YLi<sub>2</sub>KF<sub>6</sub> (space group Fm-3m) by DFT-HSE06 → cell volume per atom 10 Å³ per atom
SbAsO4 (space group P21/m) by DFT-PBEsol → cell volume per atom 15 Å³ per atom; vs lab value: volume = 14.65 Å³/atom (diffraction)
SnGeF4 (space group P21) by r2SCAN+rVV10 → cell volume per atom 16 Å³ per atom
Al<sub>2</sub>Pt<sub>5</sub>B (space group I-42m) by DFT-r2SCAN → cell volume per atom 14 Å³ per atom
Ga<sub>2</sub>SrBr<sub>6</sub> (space group Pnma) by DFT-r2SCAN → cell volume per atom 33 Å³ per atom
La2C3 (space group C2/m) by r2SCAN+rVV10 → cell volume per atom 17 Å³ per atom; vs lab value: La2C3 (I-43d): volume = 17.14 Å³/atom (diffraction)
Al<sub>3</sub>B<sub>4</sub>N (space group R3m) by DFT-r2SCAN → cell volume per atom 9 Å³ per atom
ThBe<sub>2</sub>Te<sub>4</sub> (space group Cccm) by DFT-r2SCAN → cell volume per atom 27 Å³ per atom
Zr<sub>2</sub>LiS<sub>4</sub> (space group Fd-3m) by DFT-r2SCAN → cell volume per atom 21 Å³ per atom
ReLuB<sub>4</sub> (space group Cmmm) by DFT-r2SCAN → cell volume per atom 10 Å³ per atom
AgCsI<sub>2</sub> (space group I-4m2) by r2SCAN+rVV10 → cell volume per atom 40 Å³ per atom
Ba2AcN2Cl (space group Cm) by r2SCAN+rVV10 → cell volume per atom 25 Å³ per atom
Al<sub>4</sub>NiYb (space group Cmcm) by DFT-r2SCAN → cell volume per atom 17 Å³ per atom
Pd<sub>4</sub>La<sub>3</sub>Si<sub>4</sub> (space group Immm) by DFT-r2SCAN → cell volume per atom 21 Å³ per atom
BiNaCs<sub>2</sub>Cl<sub>6</sub> (space group I4/m) by r2SCAN+rVV10 → cell volume per atom 31 Å³ per atom; vs lab value: BiNaCs2Cl6 (Fm-3m): volume = 31.87 Å³/atom (298 K, diffraction)
TiHfKN<sub>3</sub> (space group I4mm) by DFT-r2SCAN → cell volume per atom 14 Å³ per atom
TaH (space group Cccm) by DFT-r2SCAN → cell volume per atom 10 Å³ per atom
ThLuO<sub>3</sub>Cl (space group P4/nmm) by optB86b-vdW → cell volume per atom 16 Å³ per atom
GaKS<sub>2</sub> (space group C2/c) by DFT-r2SCAN → cell volume per atom 27 Å³ per atom
Sc3AlBr3 (space group Pm-3m) by DFT-PBEsol → cell volume per atom 23 Å³ per atom
KBiP2S6 (space group Pc, no. 7) by r2SCAN+rVV10 → cell volume per atom 23 Å³ per atom; vs lab value: KBiP2S6 (P21): volume = 24.25 Å³/atom (293 K, diffraction)
KHBr<sub>2</sub> (space group Pnma) by r2SCAN+rVV10 → cell volume per atom 28 Å³ per atom
Rb2LiCoF6 (space group P-3m1) by r2SCAN+U → cell volume per atom 15 Å³ per atom
K3Na3Sb2 (space group P21/m) by r2SCAN+rVV10 → cell volume per atom 35 Å³ per atom
Li2Mg2In (space group R3m) by DFT-r2SCAN → cell volume per atom 20 Å³ per atom
PON (space group C2) by DFT-r2SCAN → cell volume per atom 13 Å³ per atom
ThNi3Zn2 (space group Cmmm) by DFT-r2SCAN → cell volume per atom 15 Å³ per atom
Ga2BAs3O12 (space group C2) by DFT-HSE06 → cell volume per atom 15 Å³ per atom
Be<sub>5</sub>Hf (space group P6/mmm) by DFT-r2SCAN → cell volume per atom 10 Å³ per atom
NiPt<sub>2</sub>Ge (space group I4/mcm) by DFT-r2SCAN → cell volume per atom 14 Å³ per atom
CrLiNaO<sub>4</sub> (space group Imma) by DFT-r2SCAN → cell volume per atom 11 Å³ per atom
TiPbBa<sub>2</sub>O<sub>6</sub> (space group R-3m) by DFT-r2SCAN → cell volume per atom 14 Å³ per atom